Calculated properties

According to HSE06+BSE, Ba3RaF8 (space group Pm-3m) has a n(589 nm) with excitonic effects of 1.603. According to hybrid DFT (HSE06), InGa6P7 (space group No. 44) (+1.6% biaxial strain parallel to (001)) has a calculated lowest direct bandgap of 2.148 eV. According to DFT (r2SCAN), Sr2Ge (space group No. 225) (under uniaxial strain of -1.5% in the [111] direction, other dimensions fixed) has a calculated lowest direct bandgap of 0.511 eV. At the DFT-PBEsol level, Y4ZnAl (space group P4/mmm) shows an average volume per atom of 25.6 Å3/atom. At the DFT (r2SCAN) level, Cs2SrCaBr6 (space group No. 225) (remark: doubtful) shows a directionally averaged hole effective mass (harmonic mean) of 1.552 m_0. According to DFT (r2SCAN), V2O5 (space group Fdd2) (remark: without LO-TO splitting) has an ω_max(Γ) of 1077 cm^-1. When V2O5 (Pmmn) is measured, the highest zone-centre phonon is 992 cm⁻¹ (Raman spectroscopy). At the r2SCAN+D3(BJ) level, HP1-SiS2 (at 2 GPa) shows an average volume per atom of 20.9 Å3/atom. In the lab, SiS2 (I-42d) at ambient pressure shows a volume of 21.34 Å³/atom (diffraction). At the optB88-vdW level, NSe2O (space group No. 2) (at 2 GPa) shows a calculated VBM–CBM gap of 0.64 eV.